First-principles data

rock-salt ScN (space group Fm-3m), +1.5% biaxial strain in the (110) plane by HSE12 => calculated Eg^dir 2.284 eV, E_strained − E_unstrained 7.819 meV/atom, half-trace of the in-plane stress tensor (compression negative) 7.407 GPa [observed: unstrained ScN (rock-salt, Fm-3m): smallest direct gap = 2.1 eV]
tetragonal PbSn₂Be₂Te₅ (space group I4mm) by HSE06 hybrid DFT => calculated Eg^dir 0.545 eV
orthorhombic PbSnCdSe₃ (space group Imm2) by HSE06 hybrid DFT => calculated Eg^dir 1.153 eV
monoclinic MgCd₂Zn₃Te₆ (space group Cm) by HSE06 hybrid DFT => calculated Eg^dir 1.868 eV
rhombohedral Ti₃Se₅Te (space group R3), in the Hf₃Se₅Te lattice by HSE06+D3(BJ) => calculated Eg^dir 0.745 eV
Sc2Al3BN6 (space group R3), on the lattice of Ga2Al3BN6 by HSE06 hybrid DFT => calculated Eg^dir 4.809 eV
BaCaAsH (space group P63mc) by DD-RSH-CAM => calculated Eg^dir 2.703 eV
tetragonal NaCd₂InSe₄ (space group I-42m), in the AgCd₂InSe₄ lattice by HSE06 hybrid DFT => calculated Eg^dir 2.055 eV
tetragonal CO₂ (space group P4₂/mnm) by GW (G0W0 from r²SCAN) => calculated Eg^dir 11.21 eV
trigonal SrNa₂S₂ (space group P-3m1), in the SrAg₂S₂ lattice by MS0 => calculated Eg^dir 4.353 eV
monoclinic CsRbAg₆Te₄ (space group C2/m) by TPSSh => calculated Eg^dir 2.931 eV
triclinic C₁₈H₁₂N₄ (space group P-1), (001) biaxial strain, ε = -1.5% by DD-r²SCANH => calculated Eg^dir 3.173 eV
rhombohedral Pb₃ZnSnS₅ (space group R3m) by r2SCAN meta-GGA => calculated Eg^dir 0.928 eV
orthorhombic Ba₂HfOS₃ (space group Immm) by rSCAN => calculated Eg^dir 1.967 eV
hexagonal NaGeP (space group P6₃mc) by HLE16 => calculated Eg^dir 1.738 eV
C6H6BIO2 (space group P-1) by DD-r²SCANH => calculated Eg^dir 5.990 eV
Ga2AlB2As5 (space group Cm), +1% biaxial strain in the (010) plane, other dimensions held by DFT (PBEsol) => calculated Eg^dir 0.264 eV
rutile MgF₂ by optB88-vdW => calculated Eg^dir 6.821 eV [observed: band gap = 12.2 eV]
Na2Pt3O4 (space group Immm), on the lattice of Na2Pd3O4 by r2SCAN meta-GGA => calculated Eg^dir 0.574 eV
triclinic C₁₀H₈N₂S (space group P-1) by HSE06+D3(BJ) => calculated Eg^dir 4.250 eV, directional harmonic mean hole mass ⟨1/mh*⟩⁻¹ 3.216 m_e
gamma-glycine (C₂H₅NO₂), under 1 GPa pressure by HSE06+D3 => calculated Eg^dir 6.967 eV [observed: C2H5NO2 (P31) at ambient pressure: optical gap = 4.86 eV (UV-vis transmission)]
trigonal BaTiSe₃ (space group P3m1), sheared by +3% between the [0001] and [11-20] axes by PBE0 => calculated Eg^dir 1.971 eV [observed: unstrained BaTiSe3 (P31c): band gap = 0.2 eV (lowest absorption edge in polarised infrared transmission)]
AgSc4AlSe8 (space group P-42m) by DD-r²SCANH => calculated Eg^dir 2.936 eV
trigonal CsAg₂TlSe₂ (space group P-3m1) by HSE06 hybrid DFT => calculated Eg^dir 0.995 eV, directional harmonic mean hole mass ⟨1/mh*⟩⁻¹ 0.575 m_e
ZrNb3O6 (space group R-3) by evGW0@r²SCAN => calculated Eg^dir 2.327 eV
C10H22Cl4Se2Sn (space group C2/c), at 2 GPa by r²SCANh => calculated Eg^dir 3.985 eV
Ti2PtNiSi2 (space group R3m), +2.4% uniaxial strain along [11-20] by HSE12s => calculated Eg^dir 1.576 eV
triclinic C₁₄H₁₂N₂O₄ (space group P-1) by HSE06+D3(BJ) => calculated Eg^dir 4.039 eV
monoclinic MoPt₂Se₅Te (space group Cm), +0.75% [010] uniaxial strain by PBE0 => calculated Eg^dir 1.015 eV
triclinic Al₃GaP₄S₁₂Se₄ (space group P1) by r2SCAN meta-GGA => calculated Eg^dir 2.524 eV
cubic CaTiF₆ (space group Fm-3m), (001) biaxial strain, ε = +1% by HSE06 hybrid DFT => calculated Eg^dir 7.001 eV, E_strained − E_unstrained 1.219 meV/atom, half-trace of the in-plane stress tensor (compression negative) 1.571 GPa
monoclinic SnGe₃Se₃Te (space group Pm), (001) biaxial strain, ε = +2.4% by r²SCAN+rVV10 => calculated Eg^dir 0.876 eV